Simulation summary

1. K2O5S2 (P2_1/m, #11), -1.5% (001) biaxial strain: DFT-HSE06 atomic volume 18.1 A^3/atom [experiment: unstrained K2O5S2 (P21/m): volume 17.50 Å³/atom (diffraction)]
2. V2AlC MAX phase (P63/mmc): DFT (LDA) atomic volume 11.5 A^3/atom